First-principles data

[r2SCAN+U] BiCoO3 (Cc): V/N = 12.2 Å³ per atom
[PBEsol] Nb4Fe2Ge (Cmmm, orthorhombic): V/N = 14.8 Å³ per atom
[r2SCAN] Pt2Au2ZrO5 (Pmn21, orthorhombic): V/N = 13.3 Å³ per atom
[r2SCAN] Mg2Ta2O5 (R-3, rhombohedral), NSP calculation: V/N = 11.2 Å³ per atom
[r2SCAN] MnV2S3 (R-3c, rhombohedral): V/N = 16.1 Å³ per atom
[r2SCAN] Ca3HfO5 (C2/m): V/N = 14.4 Å³ per atom
[r2SCAN] Heusler Ni2FeSn: V/N = 13.2 Å³ per atom
[r2SCAN+U] Cu5CoSc6O13 (Amm2): V/N = 12.4 Å³ per atom
[r2SCAN] SrC2 (P2): V/N = 17.1 Å³ per atom [expt.: SrC2 (I4/mmm): volume 19.09 Å³/atom (diffraction)]
[r2SCAN] Y3MgSn2 (P-3m1, trigonal): V/N = 26.6 Å³ per atom
[PBEsol] Re3Si (R-3c): V/N = 14.6 Å³ per atom
[r2SCAN] MgPtMoO6 (Pna21, orthorhombic): V/N = 11.1 Å³ per atom